First-principles data

Compound & Symmetry & Case & expt. & Method & Remark & Result \\
\hline
MgPd5Al4 & P4/mmm & -3% biaxial strain in the (100) plane, other dimensions held & - & PBEsol & - & average DOS within approximately ±0.2 eV of the Fermi level 0.328 states/eV per atom; mean in-plane normal stress in the tension-positive convention -10.88 GPa \\
tetragonal Fe$_4$IrCoGe$_2$ & P$\bar{4}$m2 & - & - & HSE06 & - & average DOS within approximately ±0.2 eV of the Fermi level 0.222 states/eV per atom; degree of spin polarisation around E$_F$ 27.75 %; maximum site-projected spin moment 3.160 μB \\
tetragonal FeGaAl & P4$_2$/mmc & - & - & r2SCAN+SOC & not the ground state & average DOS within approximately ±0.2 eV of the Fermi level 0.341 states/eV per atom; maximum site-projected spin moment 1.744 μB; largest orbital moment magnitude on any atom 0.037 μB \\
Fe4Pt2Au3 & Imm2 & - & - & PBEsol & - & average DOS within approximately ±0.2 eV of the Fermi level 0.847 states/eV per atom; degree of spin polarisation around E$_F$ -61.91 %; maximum site-projected spin moment 2.836 μB \\
Pt5Pd3 & R-3m & - & - & LDA & - & average DOS within approximately ±0.2 eV of the Fermi level 1.918 states/eV per atom \\
hexagonal ZrPtAl & P$\bar{6}$2m & - & - & PBEsol & doubtful: the average over energy may be far from the value at the Fermi level itself, and can even change the other way & average DOS within approximately ±0.2 eV of the Fermi level 0.587 states/eV per atom \\
orthorhombic Y$_4$PSb$_3$ & Cmmm & - & - & PBEsol & - & average DOS within approximately ±0.2 eV of the Fermi level 0.157 states/eV per atom \\
C15 ZrFe$_2$ & Fd$\bar{3}$m & lattice parameters set to NpFe$_2$ values & ZrFe2 (Fd-3m): ordered moment = 2.11 μB (for Fe, leaving out a diffuse negative magnetisation, at 4.2 K, by polarised neutron diffraction, on a single crystal) & r²SCAN & doubtful: a control may not isolate what it is meant to, or may not be quite as described & average DOS within approximately ±0.2 eV of the Fermi level 0.563 states/eV per atom; degree of spin polarisation around E$_F$ 3.88 %; maximum site-projected spin moment 2.361 μB \\